Experimentally, unstrained TaNO (C2/m) has a volume of 13.51 Å³/atom (diffraction). At the PET-OMAD-S (machine-learned potential) level, gamma-TaNO (-2.4% (100) biaxial strain) shows a cell volume per atom of 13.1 Å3/atom.
At the HSE06 level, Ge3 Y1 in Cmcm (under uniaxial strain of -1% in the [010] direction) shows a cell volume per atom of 20.4 Å3/atom.
According to HSE06, As1 Ga2 In1 Sb2 in P3m1 has a cell volume per atom of 29.0 Å3/atom.
At the SevenNet-l3i5 (machine-learned potential) level, Ag2 O6 P1 Ta1 in P-1 shows a cell volume per atom of 14.5 Å3/atom.
According to PBEsol, A15 Mo3Ge has a cell volume per atom of 14.8 Å3/atom.
According to GAM, Mg1 Ni1 P1 in P-6m2 has a cell volume per atom of 14.7 Å3/atom.
At the PBEsol level, ordered Sn0.25Ge0.75 in P-4m2 shows a cell volume per atom of 25.7 Å3/atom.
At the r²SCAN level, Ag2 Cu1 In1 in Pmm2 (remark: doubtful: it relaxed to a cell whose proportions differ from the given one's by over 8%) shows a cell volume per atom of 17.0 Å3/atom.
As measured, YPd2Sn (Fm-3m) at ambient pressure has a volume of 18.96 Å³/atom (diffraction). At the AM05 level, YPd2Sn in Fm-3m (at 5 GPa) shows a cell volume per atom of 18.0 Å3/atom.
At the HSE06 level, Au2 In1 Pd3 in P-6m2 shows a cell volume per atom of 17.1 Å3/atom.
According to r²SCAN+rVV10, Al1 Li8 in I4/mmm has a cell volume per atom of 18.9 Å3/atom.
According to r²SCAN, Ni1 Pt1 Si2 in Pmn21 has a cell volume per atom of 13.6 Å3/atom.
At the r²SCAN level, Ru2 Si1 V1 in P4/mmm shows a cell volume per atom of 12.8 Å3/atom.
At the rev-vdW-DF2 level, Br3 I2 In1 Tl4 in C2/m shows a cell volume per atom of 39.5 Å3/atom.
At the EAM (force field) level, Mo1 Pt5 in P-62m shows a cell volume per atom of 15.4 Å3/atom.
According to r²SCAN+D3(BJ), Au6TaNbS8 in P-4m2 has a cell volume per atom of 25.3 Å3/atom.